{"compound": "Li2Sc(HPO4)(PO4)", "space_group": "P21", "method": "r2SCAN shifted to the HSE06 gap", "long-wavelength limit of the optical refractive index n∞": 1.63, "optical dielectric constant": 2.66, "n(589 nm)": 1.65, "birefringence in the long-wavelength limit": 0.020, "birefringence at a wavelength of 589 nm": 0.021, "Vd": 66}
{"compound": "BiMgInBr6", "space_group": "P-31c", "method": "r2SCAN+rVV10 shifted to the HSE06 gap", "long-wavelength limit of the optical refractive index n∞": 2.14, "optical dielectric constant": 4.59, "n(589 nm)": 2.28, "birefringence in the long-wavelength limit": 0.024, "birefringence at a wavelength of 589 nm": 0.023, "Vd": 9.9}
{"compound": "Ga2Te2S", "space_group": "Cc", "method": "r2SCAN+rVV10 shifted to the HSE06 gap", "long-wavelength limit of the optical refractive index n∞": 3.04, "optical dielectric constant": 9.23, "n(589 nm)": 3.33, "birefringence in the long-wavelength limit": 0.213, "birefringence at a wavelength of 589 nm": 0.512, "direct absorption edge (α = 1 μm⁻¹) [eV]": 1.20}
{"compound": "K3Sr3AlP4", "space_group": "P63mc", "method": "r2SCAN+rVV10 shifted to the HSE06 gap", "long-wavelength limit of the optical refractive index n∞": 2.49, "optical dielectric constant": 6.20, "n(589 nm)": 2.89, "birefringence in the long-wavelength limit": 0.029, "birefringence at a wavelength of 589 nm": 0.081, "direct absorption edge (α = 1 μm⁻¹) [eV]": 1.94}
{"compound": "C9H11ClFNPd", "space_group": "P-1", "method": "r2SCAN+rVV10 shifted to the HSE06 gap", "long-wavelength limit of the optical refractive index n∞": 1.81, "optical dielectric constant": 3.26, "n(589 nm)": 1.85, "birefringence in the long-wavelength limit": 0.325, "birefringence at a wavelength of 589 nm": 0.363, "Vd": 26}
{"compound": "LaTaO4", "space_group": "Cmc21", "method": "r2SCAN shifted to the HSE06 gap", "long-wavelength limit of the optical refractive index n∞": 2.09, "optical dielectric constant": 4.36, "n(589 nm)": 2.13, "birefringence in the long-wavelength limit": 0.021, "birefringence at a wavelength of 589 nm": 0.024, "Vd": 34, "experiment": "LaTaO4 (monoclinic P21/c): electronic permittivity 4.63 (ceramic, 300 K, infrared reflectivity fit)"}
{"compound": "Mg2ZnS3", "space_group": "Cc", "method": "r2SCAN shifted to the HSE06 gap", "long-wavelength limit of the optical refractive index n∞": 2.07, "optical dielectric constant": 4.28, "n(589 nm)": 2.13, "birefringence in the long-wavelength limit": 0.005, "birefringence at a wavelength of 589 nm": 0.006, "Vd": 23}
{"compound": "Pb2BiTaO6", "space_group": "R-3", "method": "r2SCAN shifted to the HSE06 gap", "long-wavelength limit of the optical refractive index n∞": 2.49, "optical dielectric constant": 6.18, "n(589 nm)": 2.62, "birefringence in the long-wavelength limit": 0.011, "birefringence at a wavelength of 589 nm": 0.024, "Vd": 15}
{"compound": "CsNdO2", "space_group": "P63/mmc", "method": "r2SCAN shifted to the HSE06 gap", "long-wavelength limit of the optical refractive index n∞": 1.93, "optical dielectric constant": 3.74, "n(589 nm)": 1.97, "birefringence in the long-wavelength limit": 0.061, "birefringence at a wavelength of 589 nm": 0.063, "Vd": 33}
{"compound": "Sr2ScGaS5", "space_group": "Cmc21", "method": "r2SCAN shifted to the HSE06 gap", "long-wavelength limit of the optical refractive index n∞": 2.31, "optical dielectric constant": 5.33, "n(589 nm)": 2.42, "birefringence in the long-wavelength limit": 0.049, "birefringence at a wavelength of 589 nm": 0.066, "Vd": 15}
{"compound": "cobalt ludwigite (Co3O2(BO3))", "method": "r2SCAN+U shifted to the HSE06 gap", "long-wavelength limit of the optical refractive index n∞": 2.17, "optical dielectric constant": 4.69, "n(589 nm)": 2.27, "birefringence in the long-wavelength limit": 0.104, "birefringence at a wavelength of 589 nm": 0.153, "Vd": 13}
{"compound": "AlSBr", "space_group": "Pca21", "method": "r2SCAN+rVV10 shifted to the HSE06 gap", "long-wavelength limit of the optical refractive index n∞": 1.96, "optical dielectric constant": 3.82, "n(589 nm)": 2.00, "birefringence in the long-wavelength limit": 0.022, "birefringence at a wavelength of 589 nm": 0.026, "Vd": 28}
{"compound": "Mg2AlSbO6", "space_group": "R3", "method": "r2SCAN shifted to the HSE06 gap", "long-wavelength limit of the optical refractive index n∞": 1.80, "optical dielectric constant": 3.23, "n(589 nm)": 1.82, "birefringence in the long-wavelength limit": 0.007, "birefringence at a wavelength of 589 nm": 0.007, "Vd": 52}
{"compound": "CsRbUCl6", "space_group": "P-31c", "method": "r2SCAN+U shifted to the HSE06 gap", "long-wavelength limit of the optical refractive index n∞": 1.61, "optical dielectric constant": 2.58, "n(589 nm)": 1.63, "birefringence in the long-wavelength limit": 0.018, "birefringence at a wavelength of 589 nm": 0.019, "Vd": 37}
{"compound": "Sr2Ru3O10", "space_group": "P-1", "method": "r2SCAN shifted to the HSE06 gap", "long-wavelength limit of the optical refractive index n∞": 2.79, "optical dielectric constant": 7.76, "n(589 nm)": 3.27, "birefringence in the long-wavelength limit": 0.313, "birefringence at a wavelength of 589 nm": 0.544, "direct absorption edge (α = 1 μm⁻¹) [eV]": 1.72}
{"compound": "Cu3VO4 (copper(I) orthovanadate)", "space_group": "I-42m", "method": "r2SCAN shifted to the HSE06 gap", "long-wavelength limit of the optical refractive index n∞": 2.74, "optical dielectric constant": 7.52, "n(589 nm)": 3.21, "birefringence in the long-wavelength limit": 0.040, "birefringence at a wavelength of 589 nm": 0.084, "direct absorption edge (α = 1 μm⁻¹) [eV]": 2.44}
{"compound": "MgInAlSe4", "space_group": "I-4", "method": "r2SCAN+rVV10 shifted to the HSE06 gap", "long-wavelength limit of the optical refractive index n∞": 2.35, "optical dielectric constant": 5.51, "n(589 nm)": 2.49, "birefringence in the long-wavelength limit": 0.010, "birefringence at a wavelength of 589 nm": 0.020, "Vd": 11}
{"compound": "TlTc(SO4)2", "space_group": "R-3", "method": "r2SCAN shifted to the HSE06 gap", "long-wavelength limit of the optical refractive index n∞": 1.81, "optical dielectric constant": 3.27, "n(589 nm)": 1.85, "birefringence in the long-wavelength limit": 0.029, "birefringence at a wavelength of 589 nm": 0.063, "direct absorption edge (α = 1 μm⁻¹) [eV]": 2.43}
{"compound": "C17H16ClNO", "space_group": "P21", "method": "r2SCAN+rVV10 shifted to the HSE06 gap", "long-wavelength limit of the optical refractive index n∞": 1.80, "optical dielectric constant": 3.23, "n(589 nm)": 1.85, "birefringence in the long-wavelength limit": 0.313, "birefringence at a wavelength of 589 nm": 0.373, "Vd": 18}
{"compound": "Ba2Si3O8 (dibarium trisilicate)", "space_group": "P21", "method": "r2SCAN shifted to the HSE06 gap", "long-wavelength limit of the optical refractive index n∞": 1.62, "optical dielectric constant": 2.64, "n(589 nm)": 1.64, "birefringence in the long-wavelength limit": 0.022, "birefringence at a wavelength of 589 nm": 0.023, "Vd": 67, "experiment": "Ba2Si3O8 (P21/c): refractive index 1.62 (powder, at 589 nm, least principal value, immersion)"}
{"compound": "ZnCrVO4", "space_group": "Imma", "method": "r2SCAN+U shifted to the HSE06 gap", "long-wavelength limit of the optical refractive index n∞": 2.11, "optical dielectric constant": 4.45, "n(589 nm)": 2.20, "birefringence in the long-wavelength limit": 0.123, "birefringence at a wavelength of 589 nm": 0.215, "Vd": 12}
{"compound": "SrSi6N8", "space_group": "Imm2", "method": "r2SCAN shifted to the HSE06 gap", "long-wavelength limit of the optical refractive index n∞": 2.02, "optical dielectric constant": 4.10, "n(589 nm)": 2.06, "birefringence in the long-wavelength limit": 0.034, "birefringence at a wavelength of 589 nm": 0.040, "Vd": 38}
{"compound": "Ba2CuIrO6", "space_group": "I4/mmm", "method": "r2SCAN shifted to the HSE06 gap", "long-wavelength limit of the optical refractive index n∞": 2.75, "optical dielectric constant": 7.58, "n(589 nm)": 3.51, "birefringence in the long-wavelength limit": 0.436, "birefringence at a wavelength of 589 nm": 1.060, "direct absorption edge (α = 1 μm⁻¹) [eV]": 1.95}
{"compound": "Na2NiMnO4", "space_group": "P2/m", "method": "r2SCAN+U shifted to the HSE06 gap", "long-wavelength limit of the optical refractive index n∞": 2.15, "optical dielectric constant": 4.61, "n(589 nm)": 2.28, "birefringence in the long-wavelength limit": 0.283, "birefringence at a wavelength of 589 nm": 0.369, "direct absorption edge (α = 1 μm⁻¹) [eV]": 2.72}